Calculated properties

Formula, Symmetry, System, Method, Remark, Result, observed
Mg2GeSe4, "Fd-3m, #227", +0.75% biaxial strain parallel to (001), LC-ωPBE, -, calculated minimum direct band gap 5.052 eV; total energy per atom referenced to zero strain 0.842 meV/atom; mean in-plane normal stress in the tension-positive convention 0.841 GPa, "unstrained Mg2GeSe4 (orthorhombic, Pnma): band gap = 2.02 eV (single crystal)"
carbon diselenide, "Pnma, #62", -, B1WC, -, calculated minimum direct band gap 3.541 eV, -
calcium magnesium molybdenum oxide Ca3MgMo4O16, "C2, #5", +1.5% [001]/[010] shear strain, TASK, -, calculated minimum direct band gap 3.522 eV, -
AgCuHgGeTe4, "I-4, #82", -, hybrid DFT (HSE06), -, calculated minimum direct band gap 0.232 eV, -
Sn2Pb2SSe3, "P3m1, #156", under 4.5 GPa, PBE0, -, calculated minimum direct band gap 1.547 eV, -
zinc-blende gallium(III) antimonide, "F-43m, #216", -, hybrid DFT (HSE06), -, calculated minimum direct band gap 0.620 eV, "band gap = 0.75 eV (zincblende, 300 K, direct)"
double perovskite tricalcium tungstate, -, +1% biaxial strain parallel to (100), hybrid DFT (HSE06), -, calculated minimum direct band gap 4.936 eV; total energy per atom referenced to zero strain 1.785 meV/atom; mean in-plane normal stress in the tension-positive convention 2.412 GPa, -
barium aluminum oxide BaAl4O7, "C2/c, #15", -, hybrid DFT (HSE06), -, calculated minimum direct band gap 5.439 eV, -
GeSc4Se7, "P-3m1, #164", +0.75% uniaxial deformation along [11-20], M08-HX, -, calculated minimum direct band gap 4.040 eV, -
α-lead(IV) oxide, "Pbcn, #60", -2.4% uniaxial deformation along [100], mBJ, doubtful: the gap is so narrow that the bands may be crossed or inverted, calculated minimum direct band gap 0.044 eV, -
C28H14O6, "P21/c, #14", -, HSE06+D3(BJ), -, calculated minimum direct band gap 1.041 eV, -
C10H6Br2N2O4, P-1, at 1 GPa, rVV10, -, calculated minimum direct band gap 1.239 eV, -
ScAl3S4F4, "P3m1, #156", lattice parameters set to Al3GaS4F4 values, HSE06+D3, -, calculated minimum direct band gap 4.888 eV; orientationally averaged effective hole mass (harmonic average) 2.856 m_0; Hill-averaged shear modulus GH 12.34 GPa; modulus of elasticity (Hill average) 32.92 GPa; stiffness matrix element C11 81.81 GPa; stiffness matrix element C12 35.61 GPa, -
WMoAs2Br2, "P3m1, #156", -, r²SCAN+rVV10, -, calculated minimum direct band gap 1.047 eV, -
BaTiS4, C2/c, +2% biaxial strain in the (100) plane, hybrid DFT (HSE06), -, calculated minimum direct band gap 2.402 eV, -
rubidium silver lanthanum chloride Rb2AgLaCl6, "Fm-3m, #225", -, HSE06@PBE, -, calculated minimum direct band gap 5.575 eV, -
RuAl2, Fddd, +2% biaxial strain in the (001) plane, DFT (PBEsol), -, calculated minimum direct band gap 1.178 eV, -
Ca2AgBiSe4, P2/m, -, DFT (LDA), -, calculated minimum direct band gap 0.617 eV, -
francium rubidium potassium chloride FrRbK2Cl4, "P2/m, #10", -, hybrid DFT (HSE06), -, calculated minimum direct band gap 5.954 eV; median photon energy of the optical transitions 11.87 eV, -
YTaN2O, "P4mm, #99", lattice parameters set to LaTaN2O values, WC, -, calculated minimum direct band gap 0.963 eV, "unstrained YTaN2O (alloy, Pnma): band gap = 2.1 eV (diffuse reflectance)"
Ge3Si3N8, "C2, #5", lattice parameters set to Sn3Si3N8 values, DFT (PBEsol), -, calculated minimum direct band gap 1.356 eV, -
C4SO7, "R3, #146", -, hybrid DFT (HSE06), -, calculated minimum direct band gap 3.805 eV, -
HfSi5N8, "I-4, #82", +2% biaxial strain parallel to (001), evGW0@r²SCAN, -, calculated minimum direct band gap 5.046 eV, -
CaSnC2O6, "R-3, #148", -, PBE0-1/3, -, calculated minimum direct band gap 6.282 eV; median photon energy of the optical transitions 10.46 eV, -
barium molybdenum oxide Ba3MoO6, "C2/m, #12", -, SCAN0, -, calculated minimum direct band gap 4.812 eV, -
potassium thallium barium bromide KTlBa2Br6, "R3, #146", -, sX-LDA, -, calculated minimum direct band gap 4.742 eV; median photon energy of the optical transitions 8.275 eV, -
magnesium cadmium mercury telluride MgCd2Hg2Te5, "I-4m2, #119", -2% uniaxial deformation along [001], hybrid DFT (HSE06), -, calculated minimum direct band gap 1.003 eV; total energy per atom referenced to zero strain 1.096 meV/atom; applied uniaxial stress (σ > 0 for tension) -0.468 GPa, -
Ga3Al2P2Sb3, "I-4m2, #119", -, revPBE0, -, calculated minimum direct band gap 1.586 eV, -
Ba3V2O8, R-3m, -, hybrid DFT (HSE06), -, calculated minimum direct band gap 5.551 eV, "optical gap = 3.57 eV (powder, diffuse reflectance edge)"
Li-Ta-Os-Sn compound LiTaOsSn, "F-43m, #216", -, MS0, -, calculated minimum direct band gap 1.678 eV, -
Ca2Au2STeF2, "P4mm, #99", -, HSE12s, -, calculated minimum direct band gap 1.062 eV, -
cesium rubidium copper antimonide CsRb4CuSb2, "R-3m, #166", +0.75% [0001]/[1-100] shear strain, hybrid DFT (HSE06), -, calculated minimum direct band gap 1.630 eV; total energy per atom referenced to zero strain -0.705 meV/atom; shear stress τ 0.010 GPa, -